{"compound": "CoPdSe2", "space_group": "R-3m, #166", "system": "under biaxial strain of +1.2% in the (0001) plane", "method": "PBE", "length of lattice vector a [Å]": 3.430, "c-axis length [Å]": 22.28, "ρ_calc [g/cm³]": 7.091, "average nearest-neighbor distance ⟨dNN⟩ [Å]": 2.380, "smallest first-neighbour distance of palladium [Å]": 2.415, "maximum distance from Pd to its first-shell neighbors [Å]": 2.415}
{"compound": "Ga3In2N9Sc3Y", "space_group": "P31m, #157", "system": "-3% uniaxial strain parallel to [1-100]", "method": "PBEsol", "length of lattice vector a [Å]": 5.403, "c-axis length [Å]": 7.751, "ρ_calc [g/cm³]": 6.540, "average nearest-neighbor distance ⟨dNN⟩ [Å]": 2.146, "smallest first-neighbour distance of gallium [Å]": 2.042, "maximum distance from Ga to its first-shell neighbors [Å]": 2.411}
{"compound": "HfO8Zr3", "space_group": "P-4m2, #115", "system": "-2% uniaxial strain parallel to [001]", "method": "PBE", "length of lattice vector a [Å]": 3.624, "c-axis length [Å]": 10.33, "ρ_calc [g/cm³]": 7.099, "average nearest-neighbor distance ⟨dNN⟩ [Å]": 2.084, "smallest first-neighbour distance of oxygen [Å]": 2.081, "maximum distance from O to its first-shell neighbors [Å]": 2.087}
{"compound": "GeSi9C2", "space_group": "Cm", "system": "-1.5% biaxial strain in the (010) plane", "method": "r²SCAN", "length of lattice vector a [Å]": 18.41, "lattice parameter b [Å]": 3.620, "c-axis length [Å]": 6.192, "ρ_calc [g/cm³]": 2.981, "average nearest-neighbor distance ⟨dNN⟩ [Å]": 2.063, "smallest first-neighbour distance of carbon [Å]": 1.894}
{"compound": "SiO2 (silicon dioxide)", "space_group": "Ima2, #46", "method": "PBEsol", "remark": "doubtful", "length of lattice vector a [Å]": 9.872, "lattice parameter b [Å]": 8.607}
{"compound": "NbVO4", "space_group": "Cmmm", "system": "+0.75% uniaxial strain along [001]", "method": "r²SCAN", "length of lattice vector a [Å]": 6.537, "lattice parameter b [Å]": 6.634, "c-axis length [Å]": 3.041, "ρ_calc [g/cm³]": 5.234, "average nearest-neighbor distance ⟨dNN⟩ [Å]": 1.985, "smallest first-neighbour distance of niobium [Å]": 1.966}
{"compound": "MgSe2Zn", "space_group": "R-3m, #166", "system": "+2% uniaxial strain parallel to [0001]", "method": "PBE", "length of lattice vector a [Å]": 3.833, "c-axis length [Å]": 19.22, "ρ_calc [g/cm³]": 5.044, "average nearest-neighbor distance ⟨dNN⟩ [Å]": 2.716, "smallest first-neighbour distance of selenium [Å]": 2.701, "maximum distance from Se to its first-shell neighbors [Å]": 2.764}
{"compound": "LiLaW2O8", "space_group": "I-4", "method": "PBEsol", "length of lattice vector a [Å]": 5.294, "c-axis length [Å]": 11.26, "ρ_calc [g/cm³]": 6.748, "average nearest-neighbor distance ⟨dNN⟩ [Å]": 1.905}
{"compound": "InLi2Pd", "space_group": "F-43m, #216", "system": "-2% uniaxial strain parallel to [111]", "method": "PBE", "length of lattice vector a [Å]": 6.386, "ρ_calc [g/cm³]": 5.998, "average nearest-neighbor distance ⟨dNN⟩ [Å]": 2.708, "smallest first-neighbour distance of palladium [Å]": 2.701, "maximum distance from Pd to its first-shell neighbors [Å]": 2.786, "average Poisson strain [%]": 0.478}
{"compound": "CrFe3O6", "space_group": "R3, #146", "method": "PBE", "length of lattice vector a [Å]": 5.017, "c-axis length [Å]": 13.81, "ρ_calc [g/cm³]": 5.220, "average nearest-neighbor distance ⟨dNN⟩ [Å]": 1.936, "smallest first-neighbour distance of chromium [Å]": 1.932, "maximum distance from Cr to its first-shell neighbors [Å]": 2.006}
{"compound": "Hf4N3", "space_group": "I4/mmm, #139", "system": "under biaxial strain of +1% in the (001) plane", "method": "r²SCAN", "length of lattice vector a [Å]": 4.561, "c-axis length [Å]": 9.026, "ρ_calc [g/cm³]": 13.37, "average nearest-neighbor distance ⟨dNN⟩ [Å]": 2.220, "smallest first-neighbour distance of hafnium [Å]": 2.171, "maximum distance from Hf to its first-shell neighbors [Å]": 2.282}
{"compound": "AlAs2B", "space_group": "R3m, #160", "system": "+3.6% uniaxial strain parallel to [1-100]", "method": "PBE", "length of lattice vector a [Å]": 3.814, "c-axis length [Å]": 18.64, "ρ_calc [g/cm³]": 4.070, "average nearest-neighbor distance ⟨dNN⟩ [Å]": 2.202, "smallest first-neighbour distance of arsenic [Å]": 2.088, "maximum distance from As to its first-shell neighbors [Å]": 2.486}
{"compound": "As2B5P3", "space_group": "R3m, #160", "method": "r²SCAN", "length of lattice vector a [Å]": 3.278, "c-axis length [Å]": 40.15, "ρ_calc [g/cm³]": 3.957, "average nearest-neighbor distance ⟨dNN⟩ [Å]": 1.982, "smallest first-neighbour distance of phosphorus [Å]": 1.947, "maximum distance from P to its first-shell neighbors [Å]": 1.999}
{"compound": "In4PAs3", "space_group": "Pmm2", "system": "-1.2% biaxial strain in the (001) plane", "method": "PBEsol", "length of lattice vector a [Å]": 4.219, "lattice parameter b [Å]": 8.451, "c-axis length [Å]": 6.108, "ρ_calc [g/cm³]": 5.451, "average nearest-neighbor distance ⟨dNN⟩ [Å]": 2.586, "smallest first-neighbour distance of arsenic [Å]": 2.618}
{"compound": "Ge5N8Si", "space_group": "I-4, #82", "system": "under biaxial strain of +1.5% in the (001) plane", "method": "PBE", "length of lattice vector a [Å]": 6.935, "c-axis length [Å]": 6.659, "ρ_calc [g/cm³]": 5.219, "average nearest-neighbor distance ⟨dNN⟩ [Å]": 1.825, "smallest first-neighbour distance of silicon [Å]": 1.770, "maximum distance from Si to its first-shell neighbors [Å]": 1.770}
{"compound": "CuO4Rh2", "space_group": "Fd-3m, #227", "method": "PBEsol", "length of lattice vector a [Å]": 8.479, "ρ_calc [g/cm³]": 7.265, "average nearest-neighbor distance ⟨dNN⟩ [Å]": 2.006}
{"compound": "AsAuCu2SSe3", "space_group": "Cm, #8", "system": "-3% uniaxial strain parallel to [001]", "method": "PBE", "length of lattice vector a [Å]": 8.273, "lattice parameter b [Å]": 8.061, "c-axis length [Å]": 5.406, "ρ_calc [g/cm³]": 6.155, "average nearest-neighbor distance ⟨dNN⟩ [Å]": 2.370, "smallest first-neighbour distance of sulfur [Å]": 2.296}
{"compound": "CrHO2", "space_group": "Pm, #6", "system": "-1.2% uniaxial strain parallel to [001]", "method": "PBEsol", "length of lattice vector a [Å]": 4.673, "lattice parameter b [Å]": 2.984, "c-axis length [Å]": 5.004, "ρ_calc [g/cm³]": 4.266, "average nearest-neighbor distance ⟨dNN⟩ [Å]": 1.387, "smallest first-neighbour distance of chromium [Å]": 1.973, "expt.": "unstrained CrHO2 (bracewellite, Pnma): density = 4.286 g/cm³ (calculated from X-ray cell)"}
{"compound": "Al2GaInO6", "space_group": "R3, #146", "method": "PBEsol", "length of lattice vector a [Å]": 5.035, "c-axis length [Å]": 13.43, "ρ_calc [g/cm³]": 5.654, "average nearest-neighbor distance ⟨dNN⟩ [Å]": 1.922}
{"compound": "NbO2 (niobium dioxide)", "space_group": "Fm-3m, #225", "system": "pressurized to 6 GPa", "method": "PBEsol", "length of lattice vector a [Å]": 4.911, "ρ_calc [g/cm³]": 7.005, "average nearest-neighbor distance ⟨dNN⟩ [Å]": 2.126, "average distance from the Nb site to its 8 nearest neighbors [Å]": 2.126, "expt.": "NbO2 (I41/a) at ambient pressure: density = 5.9 g/cm³ (X-ray)"}
{"compound": "Ta3Ge5", "space_group": "Pmmm", "method": "PBE", "length of lattice vector a [Å]": 3.652, "lattice parameter b [Å]": 3.677, "c-axis length [Å]": 10.18, "ρ_calc [g/cm³]": 11.00, "average nearest-neighbor distance ⟨dNN⟩ [Å]": 2.642}
{"compound": "Ba3O8SrZr2", "space_group": "Amm2, #38", "system": "+1.5% uniaxial strain parallel to [001]", "method": "r²SCAN", "length of lattice vector a [Å]": 5.890, "lattice parameter b [Å]": 5.890, "c-axis length [Å]": 13.50, "ρ_calc [g/cm³]": 5.744, "average nearest-neighbor distance ⟨dNN⟩ [Å]": 2.252, "smallest first-neighbour distance of barium [Å]": 2.596}
{"compound": "LuO3Y", "space_group": "P3m1, #156", "system": "+0.8% uniaxial strain parallel to [0001]", "method": "PBEsol", "length of lattice vector a [Å]": 3.576, "c-axis length [Å]": 5.762, "ρ_calc [g/cm³]": 8.115, "average nearest-neighbor distance ⟨dNN⟩ [Å]": 2.222, "smallest first-neighbour distance of yttrium [Å]": 2.175, "maximum distance from Y to its first-shell neighbors [Å]": 2.498}
{"compound": "Mg4SnSiO8", "space_group": "F-43m", "method": "PBE", "length of lattice vector a [Å]": 8.433, "ρ_calc [g/cm³]": 4.120, "average nearest-neighbor distance ⟨dNN⟩ [Å]": 1.887}
{"compound": "As6BaCo4", "space_group": "C2/c, #15", "method": "PBE", "length of lattice vector a [Å]": 8.523, "lattice parameter b [Å]": 8.130, "c-axis length [Å]": 11.20, "β angle of the conventional unit cell [deg]": 97.80}
{"compound": "Rb2NaNiF6", "space_group": "Fm-3m", "method": "PBE+U", "length of lattice vector a [Å]": 8.527, "expt.": "a = 8.37 Å (powder)"}
{"compound": "MoN4Nb2Zr", "space_group": "P-3m1, #164", "system": "under biaxial strain of -1% in the (11-20) plane", "method": "PBEsol", "length of lattice vector a [Å]": 2.912, "c-axis length [Å]": 11.48, "ρ_calc [g/cm³]": 8.373, "average nearest-neighbor distance ⟨dNN⟩ [Å]": 2.189, "smallest first-neighbour distance of zirconium [Å]": 2.288, "maximum distance from Zr to its first-shell neighbors [Å]": 2.292}
{"compound": "GaAl4P3As2", "space_group": "Imm2", "system": "+1% biaxial strain in the (001) plane", "method": "PBE", "length of lattice vector a [Å]": 3.997, "lattice parameter b [Å]": 19.98, "c-axis length [Å]": 5.542, "ρ_calc [g/cm³]": 3.155, "average nearest-neighbor distance ⟨dNN⟩ [Å]": 2.411, "smallest first-neighbour distance of phosphorus [Å]": 2.394}
{"compound": "AgAl9CuIr", "space_group": "P4mm, #99", "system": "under biaxial strain of +1.5% in the (001) plane", "method": "PBEsol", "length of lattice vector a [Å]": 3.990, "c-axis length [Å]": 11.61, "ρ_calc [g/cm³]": 5.449, "average nearest-neighbor distance ⟨dNN⟩ [Å]": 2.742, "smallest first-neighbour distance of silver [Å]": 2.822, "maximum distance from Ag to its first-shell neighbors [Å]": 2.895}
{"compound": "As3In6PSb2", "space_group": "P3m1, #156", "method": "PBE", "length of lattice vector a [Å]": 4.064, "c-axis length [Å]": 21.06, "ρ_calc [g/cm³]": 6.551, "average nearest-neighbor distance ⟨dNN⟩ [Å]": 2.862}
{"compound": "HfN6Ti5", "space_group": "P2/m, #10", "system": "under biaxial strain of -3.6% in the (001) plane", "method": "PBEsol", "length of lattice vector a [Å]": 5.036, "lattice parameter b [Å]": 2.911, "c-axis length [Å]": 7.573, "ρ_calc [g/cm³]": 7.507, "average nearest-neighbor distance ⟨dNN⟩ [Å]": 2.075, "smallest first-neighbour distance of hafnium [Å]": 2.147}
{"compound": "Mn4Nb2O9", "space_group": "P-3c1", "method": "PBE+U", "length of lattice vector a [Å]": 5.391, "c-axis length [Å]": 14.52, "expt.": "a = 5.335, c = 14.32 Å (Nb2Mn4O9 type)"}